Calculated properties

Compound & Space group & Case & measured & Method & Remark & Result \\
\hline
body-centered cubic Mg & - & - & Mg (P63/mmc): volume 23.24 Å³/atom (diffraction) & PBEsol & doubtful & volume 22.4 Å³ per atom \\
TaMoO$_{4}$(001) surface & P2$_{1}$/c, #14 & 5.0 Å slab & - & r2SCAN & - & work function 5.23 eV \\
Cd2HgS3 & Imm2 & Al substituting for Cd, under -0.75% of biaxial strain in the (001) plane, 1 in 10 & - & r2SCAN & - & theoretical widest gap near the Fermi level 1.024 eV; theoretical gap between filled and empty levels 0.000 eV \\
Ga$_{2}$AlAsSb$_{2}$ & P2$_{1}$, #4 & zinc replacing gallium (Zn$_\text{Ga}$) (next to 4 Sb), site fraction 1/8 & - & PBEsol & - & lattice constant a 4.150 Å; lattice constant b 6.955 Å; lattice constant c 11.23 Å; mean distance from the doped site to its 4 nearest neighbours 2.580 Å; change in volume per atom -0.901 % \\